{"compound": "B1 C3 K2 N3", "space_group": "No. 43", "method": "r2SCAN+rVV10", "volume [A^3/atom]": 17}
{"compound": "Bi8 Pd3 Pt1", "space_group": "No. 148", "method": "optPBE-vdW", "DOS near EF (about ±0.4 eV) [states/eV per atom]": 0.471}
{"compound": "Zn2Ge2TeSe", "space_group": "Pm", "method": "DFT (PBEsol)", "theoretical density [g/cm^3]": 6.480, "mean nearest-neighbor separation [angstrom]": 2.643, "Te–neighbour distance averaged over the 6 closest atoms [angstrom]": 2.839, "Se–neighbour distance averaged over the 6 closest atoms [angstrom]": 2.717}
{"compound": "Ru1 Ta3", "space_group": "No. 225", "system": "Ag_Ru center, 1 in every 8 substituted", "method": "HSE06 hybrid DFT", "DOS near EF (about ±0.4 eV) [states/eV per atom]": 0.548}
{"compound": "V8Rh", "space_group": "I4/mmm", "method": "mBEEF", "DOS near EF (about ±0.4 eV) [states/eV per atom]": 1.157}
{"compound": "Al1 Ca2 Ga3 Zn4", "space_group": "No. 21", "system": "Pb_Ga center (5-fold site), 1 in every 9 substituted", "method": "r2SCAN+rVV10", "substitutional energy [eV]": 0.6}
{"compound": "Ag2 As1 Cu1 O4", "space_group": "No. 1", "system": "Cl_O center (site 3 of 4), 1 in every 16 substituted", "method": "r2SCAN+rVV10", "remark": "doubtful: it includes the strain energy of another functional's geometry", "substitutional energy [eV]": 1.0}
{"compound": "As2 Cd1", "space_group": "No. 98", "system": "W_Cd center, 1 in every 8 substituted", "method": "HSE06 hybrid DFT", "calculated energy of the lowest unoccupied state relative to the highest occupied state [eV]": 0.085, "total magnetic moment per cell [Bohr magnetons]": 2, "maximum site-projected spin moment [Bohr magnetons]": 1.366}
{"compound": "Al7 Ta6", "space_group": "No. 166", "method": "EAM (force field)", "c44 [GPa]": 31.34, "ν_VRH": 0.377, "longitudinal wave speed cL in a polycrystal [km/s]": 4.288, "shear sound speed (polycrystalline) [km/s]": 1.904, "ΘD (elastic) [K]": 246.4}
{"compound": "NbC", "space_group": "P63/mmc", "method": "HISS", "DOS near EF (about ±0.4 eV) [states/eV per atom]": 0.307}
{"compound": "Cu15 In4", "space_group": "No. 123", "system": "Pb_In center (site 1 of 2), 25% Pb doping", "method": "DFT (PBEsol)", "DOS near EF (about ±0.4 eV) [states/eV per atom]": 0.319}
{"compound": "Co10 Mo1 Si8 W1", "space_group": "No. 139", "method": "r2SCAN meta-GGA", "remark": "doubtful", "E_mix (ref. Co5WSi4 and Co5MoSi4, both P4/mmm) [meV atom⁻¹]": -0.459}
{"compound": "Ba1 Ge2 Mg2", "space_group": "No. 139", "system": "Pb_Mg center, 1 in every 10 substituted", "method": "DFT-LDA", "remark": "doubtful: it includes the strain energy of another functional's geometry", "substitutional energy [eV]": 0.9}
{"compound": "Mg3 O11 Ta6", "space_group": "No. 164", "method": "r2SCAN meta-GGA", "unit-cell parameter a [angstrom]": 6.043, "lattice parameter c [angstrom]": 7.466}
{"compound": "MgCu5", "space_group": "R32", "system": "(10-10) surface, 3.9 Å film", "method": "r2SCAN+rVV10", "work function Φ [eV]": 4.0}
{"compound": "Co1 Mn2 V1", "space_group": "No. 225", "method": "DFT-LDA", "remark": "doubtful", "DOS near EF (about ±0.2 eV) [states/eV per atom]": 1.079, "average Fermi velocity [10⁵ m/s]": 1.931, "DOS spin polarization near EF [%]": 33.97, "maximum site-projected spin moment [Bohr magnetons]": 2.159}
{"compound": "N5 Sc8", "space_group": "No. 166", "system": "neutral v_Sc center (site 3 of 4), supercell size: 52 atoms", "method": "r2SCAN meta-GGA", "mean radial displacement of the defect's first coordination shell (positive outward) [angstrom]": 0.134, "largest displacement magnitude among host-lattice atoms [angstrom]": 0.143}
{"compound": "epsilon-GaSe", "system": "Au_Se center (site 2 of 2), 1 in every 16 substituted", "method": "HSE06+D3(BJ)", "remark": "doubtful", "calculated maximum gap around the Fermi energy [eV]": 0.557, "total magnetic moment per cell [Bohr magnetons]": 0.500, "maximum site-projected spin moment [Bohr magnetons]": 0.065, "lab value": "undoped GaSe (P-6m2): band gap = 1.94 eV (band-edge photoluminescence peak)"}
{"compound": "pyrite-type MgO2", "system": "Au_Mg center, 1 in every 16 substituted", "method": "DFT (PBEsol)", "calculated maximum gap around the Fermi energy [eV]": 1.842, "calculated energy of the lowest unoccupied state relative to the highest occupied state [eV]": 0.000, "lab value": "MgO2 (Pa-3): optical gap = 4.41 eV (nanostructure, UV-Vis absorption)"}
{"compound": "O6 Sn1 Sr4", "space_group": "No. 167", "system": "Ga_Sn center, 1 in every 4 substituted", "method": "PET-OMat-S (machine-learned potential)", "substitutional energy [eV]": 0.8}
{"compound": "Ag15 Bi1 In4", "space_group": "No. 123", "system": "neutral v_Ag center (site 3 of 6), supercell size: 40 atoms", "method": "DFT (PBEsol)", "DOS near EF (about ±0.4 eV) [states/eV per atom]": 0.312}
{"compound": "Ge3 I2 S2", "space_group": "No. 12", "method": "DFT-LDA", "reciprocal of the direction-averaged inverse hole effective mass [m_0]": 0.175}
{"compound": "Bi2 La3 Te1 (100)", "space_group": "No. 71", "system": "t_film = 9.2 Å", "method": "r2SCAN+D3(BJ)-ATM+SOC", "DOS near EF (about ±0.2 eV) [states/eV per atom]": 0.588}
{"compound": "B2 Co1 Fe4 Si1", "space_group": "No. 69", "system": "Ga_B center, 1 in every 8 substituted", "method": "PET-OMat-S (machine-learned potential)", "substitutional energy [eV]": 2.0}
{"compound": "Si", "space_group": "No. 12", "method": "HSE06 hybrid DFT", "calculated maximum gap around the Fermi energy [eV]": 0.828, "calculated energy of the lowest unoccupied state relative to the highest occupied state [eV]": 0.828, "lab value": "Si (diamond cubic, Fd-3m): band gap = 1.12 eV (300 K, absorptance spectroscopy with Tauc analysis)"}
{"compound": "V7 W6", "space_group": "No. 166", "method": "HSE06 hybrid DFT", "remark": "doubtful: it includes the strain energy of another functional's geometry", "enthalpy of formation [eV atom⁻¹]": 0.0}
{"compound": "Cd2 Mg2 S5 Zn1", "space_group": "No. 8", "system": "Cu_Zn center, 1 in every 5 substituted", "method": "r2SCAN+D4", "total magnetic moment per cell [Bohr magnetons]": 1, "maximum site-projected spin moment [Bohr magnetons]": 0.457}
{"compound": "Al2 As2 Sr1 (11-20)", "space_group": "No. 194", "system": "t_film = 8.0 Å", "method": "vdW-DF2", "electron affinity [eV]": 3.5}
{"compound": "Bi1 Cd2 O6 Sb1", "space_group": "No. 146", "method": "r2SCAN meta-GGA", "ΘD (elastic) [K]": 326.4}
{"compound": "Ca3AsP2", "space_group": "P-62m", "system": "neutral N interstitial, 36-atom cell", "method": "DD-r2SCANH", "total magnetic moment per cell [Bohr magnetons]": 1, "maximum site-projected spin moment [Bohr magnetons]": 0.152}
{"compound": "Ca1 Ge1 Sr1 (100)", "space_group": "No. 129", "system": "t_film = 17.1 Å", "method": "GW (G₀W₀@r2SCAN)", "calculated bandgap [eV]": 0.7}
{"compound": "GaS", "space_group": "C2/m", "system": "neutral Ga vacancy (site 1 of 3), 36-atom cell", "method": "r2SCAN+D3(BJ)", "mean radial displacement of the defect's first coordination shell (positive outward) [angstrom]": 0.171, "largest displacement magnitude among host-lattice atoms [angstrom]": 0.413}